According to optB88-vdW, a (001)-oriented c-elemental silicon surface (H-capped slab of thickness 9.6 Å) has an E_vac − E_VBM of 5.31 eV.

At the PBE+D3 level, a (11-20)-oriented ordered AlP0.5As0.5 surface [P3m1] (9.9 Å thick film) shows an E_vac − E_VBM of 5.46 eV.

At the r2SCAN+rVV10 level, a 2D sheet of WS2 (tungsten(IV) sulfide) [P63/mmc] (1L) shows an E_vac − E_VBM of 5.89 eV. When WS2 (R3m) is measured, the ionisation energy is 5.74 eV (film, 1 layer).

At the DFT-r2SCAN level, a (010)-oriented ordered Sc0.5Al0.5N surface [Cm] (5.1 Å thick film) shows an E_vac − E_VBM of 4.50 eV.

At the DFT-PBE level, the (11-20) surface plane of ScAlO3 (scandium orthoaluminate) [R3c] (7.6 Å thick film) shows an E_vac − E_VBM of 6.63 eV.

According to DFT-HSE06, a (100)-oriented AgLi4Cl5 surface [I4/mmm] (7.5 Å thick film) has an E_vac − E_VBM of 7.31 eV.

At the DFT-PBE level, a 2D sheet of W2MoS3Te3 (remark: doubtful) shows an E_vac − E_VBM of 5.73 eV.

At the DFT-HSE06 level, a 2D sheet of ordered MoS1.5Se0.5 shows an E_vac − E_VBM of 6.18 eV.

At the DFT-PBE level, a (010)-oriented marcasite-type iron diphosphide surface (11.3 Å thick film) (remark: doubtful) shows an E_vac − E_VBM of 5.26 eV.

According to DFT-PBE, a (11-20)-oriented ordered Li2S0.5Se0.5 surface [R-3m] (8.3 Å thick film) has an E_vac − E_VBM of 5.25 eV.

At the DFT-PBEsol level, a (11-20)-oriented CuPt-ordered InP0.5As0.5 surface (4.2 Å thick film) shows an E_vac − E_VBM of 5.24 eV.

According to DFT-PBEsol, a (111)-oriented alpha-germanium surface (H-capped slab of thickness 6.6 Å) has an E_vac − E_VBM of 4.61 eV.

According to DFT-HSE06, the (11-20) surface of MgPbSSe [R3m] (6.1 Å film) has an E_vac − E_VBM of 4.99 eV.

At the DFT-HSE06 level, a (010)-oriented ordered Hf0.5Ti0.5O2 surface [P21/m] (3.8 Å thick film) shows an E_vac − E_VBM of 8.69 eV.

According to DFT-PBEsol, a 2D sheet of Bi3SbSe3Te3 (remark: doubtful) has an E_vac − E_VBM of 5.70 eV.

According to rVV10, a 2D sheet of CdI2-type hafnium(IV) selenide (layer count 3) has an E_vac − E_VBM of 5.67 eV.

At the DFT (LDA) level, a (11-20)-oriented MgGaInO4 surface [R3m] (6.7 Å thick film) shows an E_vac − E_VBM of 6.31 eV.

According to DFT-PBE, a (11-20)-oriented GeSiCSn surface [P3m1] (7.5 Å thick film) has an E_vac − E_VBM of 4.54 eV.

According to DFT-PBE, a (0001)-oriented Cu3InO2 surface [R-3m] (13.1 Å thick film) has an E_vac − E_VBM of 4.32 eV.

At the DFT (LDA) level, the (010) surface of SnGeS2 [Cm] (5.9 Å film) shows an E_vac − E_VBM of 4.53 eV.

According to DFT-PBEsol, the (11-20) surface plane of BiAs (bismuth arsenide) [R3m] (16.7 Å thick film) (remark: doubtful: the k-points may have missed a band edge, or a crossing of bands) has an E_vac − E_VBM of 4.64 eV.

At the HSE06@PBE level, a 2D sheet of BiSbS3 [Pnma] (layer count 2) shows an E_vac − E_VBM of 5.92 eV.

According to DFT-PBEsol, a (11-20)-oriented Ge3SSeTe surface [P3m1] (4.0 Å thick film) has an E_vac − E_VBM of 4.98 eV.

According to optB88-vdW, a (100)-oriented ScCsF4 surface [I-4m2] (16.2 Å thick film) has an E_vac − E_VBM of 8.18 eV.